We ran PET-OMAD-S (machine-learned potential) on tetragonal Sn$_8$GeSi (I$\bar{4}$, #82) and found that its heat of formation is 0.04 eV per atom.
When Sc3Ni2Cd (P4/mmm) is calculated with HSE, the theoretical electronic band gap is 0.00 eV.
When orthorhombic HfTi$_2$Ga intermetallic (Pmmm, #47) is calculated with GGA-PBEsol, the K$_0$ is 118 GPa.
We ran HISS on Pd7Ir (Fm-3m) and found that its density of electronic states g(E) within roughly 0.2 eV on either side of the Fermi level is 0.935 states/eV per atom.
We ran OFR2 on cubic TiSr$_2$GeO$_6$ (Fm$\bar{3}$m, #225) and found that its atomic volume is 11.4 Å³/atom.
When Hf2S3Te (P3m1) is calculated with r2SCAN-L, the density of electronic states g(E) within roughly 0.2 eV on either side of the Fermi level is 0.204 states/eV per atom.
We ran HSE on Cs2MgPbS4 (I-42m) and found that its heat of formation is -0.97 eV per atom.
We ran r²SCAN on Rh5Pt (Cmmm) and found that its density of electronic states g(E) within roughly 0.2 eV on either side of the Fermi level is 1.399 states/eV per atom.
When Sr4CdHgAs4 (Cm) (-0.5% biaxial strain in the (001) plane) is calculated with PET-OMat-S (machine-learned potential), the elastic strain energy is 0.336 meV per atom and the average in-plane normal stress (+ tensile, − compressive) is -0.376 GPa.
When Br (R-3m) is calculated with HSE06+D3 (remark: doubtful: two programs disagree under rVV10), the theoretical electronic band gap is 2.17 eV.
When orthorhombic Pb$_2$SeTe (Pmm2, #25) (+2.4% axial strain along [010] at fixed cross-section) is calculated with HISS, the theoretical minimum direct band gap is 0.920 eV, the elastic strain energy is 6.102 meV per atom and the axial stress under uniaxial loading (tensile positive) is 2.395 GPa. Measurements on unstrained PbSe0.5Te0.5 (alloy, Fm-3m) find a band gap of 0.3 eV (300 K, optical gap).
We ran GGA-PBEsol on orthorhombic TiRu$_2$RhAl$_2$ intermetallic (Cmmm, #65) (-1.2% strain applied along the [010] axis) and found that its min. optical phonon freq. at Γ (imag. as negative) is 138.3 cm-1.
We ran GGA-PBEsol on CoNiSn2 (P-3m1) and found that its K$_0$ is 134 GPa.
When FeSi-type cobalt monosilicide is calculated with r²SCAN, the atomic volume is 10.5 Å³/atom.
When orthorhombic Pb$_2$HfGeO$_8$ (Cmmm, #65) is calculated with GGA-PBEsol, the electron effective mass m* is 0.17 m_0.
When monoclinic Hg$_4$Mg$_2$Se$_5$S (Cm, #8) ((100) biaxial strain, ε = -0.75%) is calculated with r²SCAN, the atomic volume is 27.6 Å³/atom.
When cubic Rh$_3$In intermetallic (Pm$\bar{3}$m, #221) (lattice fixed to that of Pt$_3$In) is calculated with rev-vdW-DF2, the min. optical phonon freq. at Γ (imag. as negative) is 92.51 cm-1.
When trigonal francium cesium silver telluride FrCsAg$_2$Te$_2$ (P$\bar{3}$m1, #164) is calculated with r²SCAN, the atomic volume is 38.5 Å³/atom.
We ran PET-OMAD-S (machine-learned potential) on tetragonal indium gallium phosphide In$_2$GaP$_3$ (I$\bar{4}$m2, #119) and found that its directionally averaged lattice thermal conductivity κ$_L$ at 300 K is 35.81 W m-1 K-1, its κ$_L$ perpendicular to c at 300 K is 39.64 W m-1 K-1 and its isotropic average of the lattice thermal conductivity tensor at 300 K in the absence of isotopic disorder is 36.58 W m-1 K-1.
We ran HSE on tetragonal Zr$_2$InMg intermetallic (P4/mmm, #123) (remark: without LO-TO splitting) and found that its maximum zone-center phonon frequency (no LO-TO splitting) is 234 cm-1.
We ran r²SCAN on monoclinic iron germanide Fe$_9$Ge (C2/m, #12) (at a pressure of 10 GPa) and found that its cell length a is 11.98 Å, its b-axis length is 3.978 Å, its lattice constant c is 4.892 Å, its calculated density is 8.513 g/cm3, its mean distance to the closest neighbouring atom is 2.425 Å and its shortest center-to-vertex distance in the Fe coordination polyhedron is 2.405 Å. Measurements on Fe0.9Ge0.1 (α solid solution, Im-3m) at ambient pressure find a density of 7.97 g/cm³ (heat treated at 1000 C).
We ran r²SCAN on SnPb2SiO8 (C2/m) and found that its average nearest-neighbor distance at the 6-coordinate Pb site is 2.155 Å.
We ran LDA on Mg3CdS4 (R-3m) and found that its theoretical minimum direct band gap is 2.042 eV.
When alpha-beryllium oxide ((10$\bar{1}$0) biaxial strain, ε = -1%) is calculated with r²SCAN, the lattice constant c is 4.326 Å, the calculated density is 3.079 g/cm3, the mean distance to the closest neighbouring atom is 1.634 Å, the shortest center-to-vertex distance in the Be coordination polyhedron is 1.634 Å, the maximum first-shell bond length around beryllium is 1.641 Å and the strain perpendicular to the (10$\bar{1}$0) plane is 0.468 %. When unstrained BeO (alpha, hexagonal, P63mc) is measured, the density is 3 g/cm³. When unstrained BeO (wurtzite, P63mc) is measured, a = 2.7, c = 4.38 Å.
We ran r²SCAN on rhombohedral Al$_2$In$_3$P$_2$As$_3$ (R3m, #160) ((0001) biaxial strain, ε = +1%) and found that its elastic strain energy is 2.248 meV per atom and its average in-plane normal stress (+ tensile, − compressive) is 1.413 GPa.
When tetragonal rubidium potassium lithium selenide RbKLi$_2$Se$_2$ (P4mm, #99) ((110) biaxial strain, ε = +1.5%) is calculated with LDA, the min. optical phonon freq. at Γ (imag. as negative) is 76.62 cm-1, the ε$_∞$ (isotropic average) is 4.243 and the isotropically averaged refractive index n(λ → ∞) is 2.060.
When cubic lanthanum zinc silicide La$_2$ZnSi (Fm$\bar{3}$m, #225) is calculated with MS0, the heat of formation is -0.39 eV per atom.
We ran GGA-PBEsol on tetragonal TaPd$_2$Ni intermetallic (P4/mmm, #123) ((001) biaxial strain, ε = -1.2%) and found that its density of electronic states g(E) within roughly 0.2 eV on either side of the Fermi level is 1.644 states/eV per atom, its ⟨v$_F$⟩ is 1.846 10⁵ m/s, its spin polarization near E$_F$ is 8.01 %, its largest single-site spin moment (m$_{max}$) is 0.101 μ_B, its elastic strain energy is 4.420 meV per atom and its average in-plane normal stress (+ tensile, − compressive) is -4.201 GPa.
We ran r²SCAN on orthorhombic barium tantalum oxide Ba$_2$Ta$_2$O$_7$ (Imma, #74) (sheared by +1.2% between the [001] and [010] axes) and found that its min. optical phonon freq. at Γ (imag. as negative) is -39.41 cm-1, its ε$_∞$ (isotropic average) is 4.542 and its isotropically averaged refractive index n(λ → ∞) is 2.131.
When monoclinic FeC$_2$N$_2$SeS (Cm, #8) is calculated with r2SCAN+rVV10 (remark: not the ground state), the largest single-site spin moment (m$_{max}$) is 3.376 μ_B.
We ran HSE12s on monoclinic LaHTe$_2$ (P2$_1$/m, #11) and found that its theoretical minimum direct band gap is 1.918 eV.
When tetragonal cesium sodium osmium oxide CsNaOsO$_4$ (I$\bar{4}$, #82) (lattice fixed to that of RbNaOsO$_4$) is calculated with HSE, the mean distance to the closest neighbouring atom is 2.024 Å and the average nearest-neighbor distance at the 8-coordinate Cs site is 3.107 Å.